Computed values

We ran r2SCAN on the (112̄0) surface plane of rhombohedral V₂Fe₄BeSi (#166) (non-spin-polarized) and found that its work function is 4.8 eV.
We ran r2SCAN on Al3O4(OH) (Cc) and found that its formation energy is -2.9 eV/atom.
When rhombohedral LiLaTc₂O₆ (#146) is calculated with r2SCAN, the formation energy is -2.3 eV/atom.
We ran r2SCAN on tetragonal Nb₃MnC (#129) and found that its volume is 15 Å³/atom.
We ran r2SCAN+U+rVV10 on rhombohedral Co₂B₆O₉F₃(NO₃) (#148) and found that its shear modulus is 57 GPa and its Young's modulus is 142 GPa.
We ran r2SCAN on monoclinic V₂ZnSi₃ (#5) (remark: the magnetic order is undecided) and found that its largest atomic moment is 0.37 μB, its magnetisation is 0.00 T, its size of the spin polarisation at Fermi level is 0.00 % and its lead of parallel spins over the best other order is -1 meV per magnetic atom.
We ran r2SCAN on orthorhombic Ti₂Zn₃Si (#25) and found that its net magnetic moment is 0.0 μB/atom.
We ran derived from the RPA on the spins' coupling (on r2SCAN+U's orbitals) on monoclinic Fe(BF₄)F (#15) and found that its absolute difference in energy between parallel spins and the best other order by the RPA is 13 meV per magnetic atom.
We ran r2SCAN+U on orthorhombic AgNiFeHfO₅ (#31) and found that its formation energy is -2.0 eV/atom.
When BiAsS3 (Pnma) is calculated with r2SCAN+rVV10, the theoretical least direct gap is 1.16 eV.
We ran r2SCAN on Ti5BAs3 (P63/mcm) and found that its shear modulus is 111 GPa and its Young's modulus is 269 GPa.
When orthorhombic MoB₂O₆ (#31) is calculated with HSE06, the theoretical least direct gap is 4.51 eV.
We ran r2SCAN on rhombohedral BN (#160) and found that its electronic permittivity by r2SCAN is 4.44. In the lab, BN (phase not stated) shows an electronic permittivity of 4.5 (optical dielectric constant).
We ran G0W0@r2SCAN on orthorhombic BaSb₂Te₄ (#62) (start: r²SCAN) and found that its least direct gap by G0W0 from r2SCAN is 0.82 eV and its excess of the least direct gap over the band gap by G0W0 from r2SCAN is 0.15 eV.
When monoclinic BiScO₄ (#13) is calculated with r2SCAN, the density is 6.97 g/cm³, the energy above competing phases is 23 meV/atom and the cohesive energy is 5.08 eV/atom.
When Y2MoO6 (P2/c) (no spin) is calculated with r2SCAN, the volume is 12 Å³/atom. As measured, Y2MoO6 (C2/c) has a volume of 12.70 Å³/atom (diffraction).
When orthorhombic Ca₃LaMnBi₅ (#38) is calculated with r2SCAN, the formation energy is -0.8 eV/atom.
We ran r2SCAN on triclinic BaGa₂MoS₆ (#1) (remark: the magnetic order is undecided) and found that its largest atomic moment is 0.28 μB, its magnetisation is 0.00 T, its size of the spin polarisation at Fermi level is 43 % and its lead of parallel spins over the best other order is 3 meV per magnetic atom.
When YMnTe3 (P21/m) is calculated with r2SCAN+rVV10, the density is 6.32 g/cm³, the energy above competing phases is 86 meV/atom, the cohesive energy is 4.06 eV/atom and the states at Fermi level is 0.12 per eV per atom.
When the (010) surface plane of orthorhombic Mg₂Pt₂H (#64) is calculated with PBEsol, the surface energy is 1.0 J/m2.
We ran r2SCAN+U on RhVOF4 (P1) (remark: the magnetic order is undecided) and found that its largest atomic moment is 1.54 μB, its magnetisation is 0.28 T and its lead of parallel spins over the best other order is 0.0 meV per magnetic atom.
We ran r2SCAN+rVV10 on orthorhombic Sc₂Ag₃Sb₃ (#63) and found that its volume is 22 Å³/atom.
We ran r2SCAN+U on triclinic Rb₃Li₄TlCo₆W₄O₂₂ (#1) and found that its largest atomic moment is 2.43 μB, its magnetisation is 0.00 T and its lead of parallel spins over the best other order is -85 meV per magnetic atom.
When orthorhombic Bi₂UO₆ (#71) is calculated with r2SCAN, the theoretical band gap is 1.3 eV.